Calculated properties

Task: estimate the r²SCAN result for TaSi2CGe2 in Cm.
Answer: mean radius of the first coordination shell around the tantalum site 2.100 Å

Task: estimate the GW (G0W0 from PBE) result for ordered In0.5Ga0.5N in P3m1 (biaxially strained by +1.5% in the (0001) plane).
Answer: calculated band gap 1.1 eV
Experimentally, In0.5Ga0.5N (alloy, wurtzite, P63mc) has a band gap of 1.75 eV (film, 295 K, optical absorption).

Task: estimate the PBE+D4 result for ordered Mg0.25Cd0.5Zn0.25O in Pm (biaxially strained by +1.6% in the (100) plane).
Answer: electron effective mass 0.15 m0

Q: What does RPBE give for CaRuO3 in Pm-3m (in the CaSnO3 lattice)?
A: The magnetization M is 0.5 μ_B/atom.

Task: estimate the r²SCAN result for ordered GaP0.75As0.25 in Amm2 (external pressure of 1.5 GPa).
Answer: electron effective mass 0.36 m0

Q: What does PBEsol give for CaZnO2 in P-4m2 (biaxially strained by -1.5% in the (001) plane)?
A: The lowest zone-center optical phonon frequency (negative if imaginary) is 199.4 cm⁻¹.

Q: What does SevenNet-l3i5 (machine-learned potential) give for Pb2ZrNbO6 in R3m (remark: without LO-TO splitting)?
A: The ω_max(Γ) is 699 cm⁻¹.

Q: What does LDA give for TiVCo2Si2 in P21/m (biaxially strained by -2% in the (001) plane)?
A: The atomic volume is 12 Å³ per atom.

Task: estimate the WC result for Li3Cu in Pm-3m (in the Au3Cu lattice).
Answer: near-Fermi-level density of states (DOS, window half-width ≈ 0.2 eV) 0.379 states/eV per atom and mean magnitude of the group velocity on the Fermi surface 6.396 10⁵ m/s

Task: estimate the revPBE result for YNbO4 in P21/c (under uniaxial strain of -2.4% in the [001] direction).
Answer: calculated direct gap Eg,dir 2.170 eV
In experiments on unstrained YNbO4 (C2/c), the band gap is 4.4 eV (transmittance).

Q: What does PBEsol give for Cd2SeTe in Cm (+1% biaxial strain in the (001) plane)?
A: The longest Te–X distance (X = first-shell neighbor) is 2.834 Å and the out-of-plane strain normal to (001) is -0.852 %.

Q: What does LDA give for AgZrS2 in R3m?
A: The near-Fermi-level density of states (DOS, window half-width ≈ 0.2 eV) is 0.371 states/eV per atom and the mean magnitude of the group velocity on the Fermi surface is 4.955 10⁵ m/s.

Q: What does PBE give for ZnAl2O4 in Pnma?
A: The electron effective mass is 0.33 m0.

Q: What does PET-OMat-S (machine-learned potential) give for ordered Ge1.5Si1.5N4 in R3 (biaxially strained by +0.75% in the (0001) plane)?
A: The atomic volume is 11 Å³ per atom.

Q: What does LDA give for a nanosheet of InS?
A: The average two-dimensional elastic modulus E2D is 28.96 N/m.

Task: estimate the SevenNet-l3i5 (machine-learned potential) result for Ga6As2PSb3 in P31m.
Answer: shear modulus (VRH average) 23.85 GPa, E_VRH 61.42 GPa, elastic modulus C11 80.01 GPa, elastic modulus C12 32.73 GPa, elastic modulus C13 29.26 GPa and elastic modulus C33 91.63 GPa